Simulation summary

According to PBEsol+D3(BJ), germanium phosphide (space group C2/m) has a computed band gap E_g of 0.0 eV.
At the mTASK level, Mg3VO4 (space group P2/c) shows a total magnetic moment per atom of 0.0 Bohr magnetons per atom.
At the DFT (PBEsol) level, Zr6N (space group P-31m) shows a compression modulus of 115 GPa.
At the DFT (PBEsol) level, Ba3ZrAl2O9 (space group P-3m1) shows an electronic density of states near the Fermi level (within about 0.4 eV) of 0.722 states/eV per atom, an isotropic shear modulus μ (Hill approximation) of 73.86 GPa, an E_Hill of 190.6 GPa, a C11 of 254.2 GPa, a C12 of 102.7 GPa and a C13 of 97.07 GPa.
According to AM05, silver aluminate (space group P6_3/mmc) (+1.5% biaxial strain in the (11-20) plane, other dimensions held) has a computed band gap E_g of 1.3 eV. In the lab, unstrained AgAlO2 (Pna21) shows a band gap of 2.83 eV.
At the DFT (PBEsol) level, ZrSi2Ge (space group I4/mmm) (on the lattice of ZrGa2Ge) shows an electronic density of states near the Fermi level (within about 0.2 eV) of 0.536 states/eV per atom, a Fermi-surface average of v_F of 5.610 10⁵ m/s, a Drude plasma energy ħω_p averaged over directions of 6.420 eV, a free-carrier plasma energy in the ab plane of 6.668 eV, a Drude plasma energy ħω_p along the c axis of 5.892 eV and a bulk resistivity × MFP, directional mean of 8.939 10⁻¹⁶ Ω m².
At the HSE06 hybrid DFT level, ordered Sn0.25Si0.75 (space group P3m1) (+1.5% biaxial strain in the (0001) plane, other dimensions held) shows a computed smallest direct gap of 0.525 eV.
At the r2SCAN meta-GGA level, HfNb4 (space group Fmmm) shows an electronic density of states near the Fermi level (within about 0.4 eV) of 1.336 states/eV per atom and a maximum phonon frequency at Γ (simulation cell) of 218.8 cm^-1.
At the r2SCAN meta-GGA level, La3Cd (space group Pm-3m) shows a heat of formation of -0.2 eV/atom.
At the DFT-LDA level, Bi2Pd (space group Fm-3m) shows a volume per atom of 25 Å3/atom. When Bi2Pd (I4/mmm) is measured, the volume is 24.46 Å³/atom (diffraction).
According to BEEF-vdW, CdHg2S2Se (space group R3m) has a compression modulus of 43 GPa.
At the r2SCAN meta-GGA level, ordered K2Se0.5Te0.5 (space group R-3m) shows a heat of formation of -1.3 eV/atom.
At the r2SCAN meta-GGA level, Sc2TiSnO7 (space group Cm) (remark: doubtful) shows a hole effective mass m_h* harmonically averaged over directions of 2.290 m_0.
According to BLYP, BaIrPdO6 (space group P312) (-1.6% biaxial strain in the (0001) plane) has a total magnetic moment per atom of 0.3 Bohr magnetons per atom.
At the DFT-LDA level, Ba2SrSi6 (space group R-3) shows an electronic density of states near the Fermi level (within about 0.4 eV) of 0.317 states/eV per atom, an isotropic shear modulus μ (Hill approximation) of 41.42 GPa, an E_Hill of 101.4 GPa, a maximum phonon frequency at Γ (simulation cell) of 421.8 cm^-1, a ΔH_mix relative to BaSi2 (P-3m1) and SrSi2 (P-3m1) of 6.249 meV atom⁻¹ and a Voigt-Reuss-Hill Poisson ratio ν_VRH of 0.224.
According to r2SCAN meta-GGA, IrCuAl2 (space group Fm-3m) has an electronic density of states near the Fermi level (within about 0.2 eV) of 0.345 states/eV per atom, a Fermi-surface average of v_F of 8.508 10⁵ m/s, a Drude plasma energy ħω_p averaged over directions of 7.351 eV and a bulk resistivity × MFP, directional mean of 8.474 10⁻¹⁶ Ω m².